First-principles data

When rhombohedral In2PSb (R3m) is calculated with DFT-r2SCAN, the formation energy is -0.24 eV/atom.

We ran DFT-PBE on orthorhombic IrCu2NiAl4 intermetallic (Pmm2) (fixed IrPt2NiAl4 cell) and found that its density of states within about 0.2 eV of the Fermi level is 0.333 states/eV per atom.

When cubic ruthenium monosilicide (F-43m) is calculated with DFT-r2SCAN, the energy relative to the P213 structure is 926.0 meV/atom.

When CdZnS2 (P63mc) is calculated with DFT (LDA), the mean electron effective mass is 0.14 m_e.

When monoclinic IrNi2Cu2Al5 intermetallic (Cm) ((001) plane strained biaxially by +1%) is calculated with DFT-PBE, the lattice constant a is 12.16 Å, the lattice constant b is 4.074 Å, the lattice constant c is 6.795 Å, the density is 6.718 g/cm³, the mean distance to the nearest neighbour is 2.462 Å and the shortest distance from Al to its first shell of neighbours is 2.398 Å.

We ran rev-vdW-DF2 on trigonal ruthenium cobalt silicide RuCo2Si6 (P-3m1) (pressure: 5 GPa) and found that its density of states within about 0.2 eV of the Fermi level is 0.355 states/eV per atom.

When AlB3N4 (Imm2) is calculated with PBE+D3(BJ), the volume is 9.9 Å³/atom.

When tetragonal SnSi3Ge4 (I-42m) ([001]–[110] shear strain: +2.4%) is calculated with GFN1-xTB (tight binding) (remark: without LO-TO splitting), the highest zone-center phonon frequency is 353 cm-1.

When trigonal Ge5Si3 (P3m1) is calculated with DFT-PBEsol (remark: doubtful: the gap is so narrow that the bands may be inverted), the mean electron effective mass is 0.06 m_e.

When L10 PtZn (P4/mmm) (pressure: 9 GPa) is calculated with DFT-PBE, the volume is 14.0 Å³/atom. When PtZn (P4/mmm) at ambient pressure is measured, the volume is 14.40 Å³/atom (diffraction).

When AgAuCuBi (P3m1) is calculated with DFT-PBEsol, the formation energy is 0.27 eV/atom.

When half-Heusler ScPtSb is calculated with SevenNet-l3i5 (machine-learned potential), the shear modulus (Hill average) is 35.62 GPa, the Young's modulus (Hill average) is 95.38 GPa, the elastic constant C11 is 145.0 GPa, the elastic constant C12 is 75.43 GPa, the elastic constant C44 is 36.21 GPa and the Poisson's ratio (Hill average) is 0.339.